DFT results

Crystal & Symmetry & measured & Functional & Remark & Result \\
\hline
Zn₂AgRbSe₃ & P4₂/mmc & - & HSE06 & - & theoretical E_g^dir 0.90 eV \\
AuI2Cl & P21/m & - & HSE06 & - & theoretical E_g^dir 1.80 eV \\
BiGdBa₂O₆ & R3̄ & - & r2SCAN & - & theoretical E_g^dir 2.72 eV \\
NbNaS₂ & P6₃/mmc & - & HSE06 & - & theoretical E_g^dir 1.77 eV \\
CsBaNpZrO6 & P4/nmm & - & HSE06 & - & theoretical E_g^dir 3.02 eV \\
PdFeKF₆ & Pmma & - & HSE06 & - & theoretical E_g^dir 2.97 eV; volumetric mass density 3.82 g/cm³ \\
Ag₃LiTe₂ & P1̄ & - & r²SCAN+rVV10 & - & theoretical E_g^dir 0.49 eV \\
ZnCs₄P₂ & R3̄m & - & PBE & - & theoretical E_g^dir 1.09 eV \\
MgZn3Se4 & I-42m & - & HSE06 & - & theoretical E_g^dir 2.62 eV; volumetric mass density 4.65 g/cm³; signed distance to the hull of all other phases (positive above) 10 meV per atom \\
ScHoS₃ & R32 & - & PBEsol & 4f levels left out & theoretical E_g^dir 2.03 eV \\
TaTlCl₆ & P3̄m1 & - & PBE & - & theoretical E_g^dir 2.79 eV \\
Sn₂FeSrO₆ & P6₃/mcm & - & r²SCAN+U & - & theoretical E_g^dir 1.92 eV \\
BaCaHf2O6 & I-42m & - & HSE06 & - & theoretical E_g^dir 5.73 eV \\
cubic BaSnO3 & Pm-3m & smallest direct gap = 3.57 eV (cubic perovskite, single crystal, 300 K, STEM-EELS), density = 7.23 g/cm³ (cubic perovskite, calculated from measured lattice constant) & HSE06 & - & theoretical E_g^dir 3.05 eV; volumetric mass density 7.21 g/cm³; signed distance to the hull of all other phases (positive above) -27 meV per atom \\
OsSbSe & P2₁/c & - & HSE06 & - & theoretical E_g^dir 1.96 eV \\
MnMg₂P₂ & Fdd2 & - & r2SCAN & - & theoretical E_g^dir 1.77 eV \\